[HISS] tetragonal Mn2FeB2 in P4/mbm: calculated VBM–CBM gap = 0.0 eV
[r2SCAN+SOC] tetragonal TbNi2Si2 in I4/mmm: calculated VBM–CBM gap = 0.0 eV
[HISS] orthorhombic In4AlPSb4 in Imm2, (100) slab, 8.9-Å-thick slab: calculated VBM–CBM gap = 1.6 eV
[DFT-HSE06] monoclinic Y2LuScO6 in P2_1/c, (010) slab, 10.9-Å-thick slab: calculated VBM–CBM gap = 4.7 eV
[DFT-PBEsol] orthorhombic InGa4PAs4 in Imm2: calculated VBM–CBM gap = 0.4 eV
[DFT-HSE06] monoclinic AuAsTe in C2/m, (001) slab, 13.1-Å-thick slab (remark: doubtful): calculated VBM–CBM gap = 0.4 eV
[DFT-HSE06] CuBiSF2 in Cmcm, (110) surface, 3.7 Å film: calculated VBM–CBM gap = 3.6 eV
[DFT (LDA)] vacancy-ordered double perovskite cesium tellurium bromide in Fm-3m: calculated VBM–CBM gap = 2.1 eV [experiment: optical gap 2.68 eV (powder, UV-visible absorption)]
[DFT-HSE06] orthorhombic nickel metavanadate (NiV2O6) in Amm2, (010) slab, 8.0-Å-thick slab: calculated VBM–CBM gap = 1.9 eV
[DFT-HSE06] monoclinic AgBi2F8 in C2/m, (110) slab, 7.0-Å-thick slab: calculated VBM–CBM gap = 0.0 eV
[DFT-PBEsol] monoclinic Sr3Cu2Ga7 in C2/m, (100) slab, 9.1-Å-thick slab: calculated VBM–CBM gap = 0.0 eV
[HISS] monoclinic SrWGaO5 in C2/c, (010) slab, 9.1-Å-thick slab: calculated VBM–CBM gap = 3.1 eV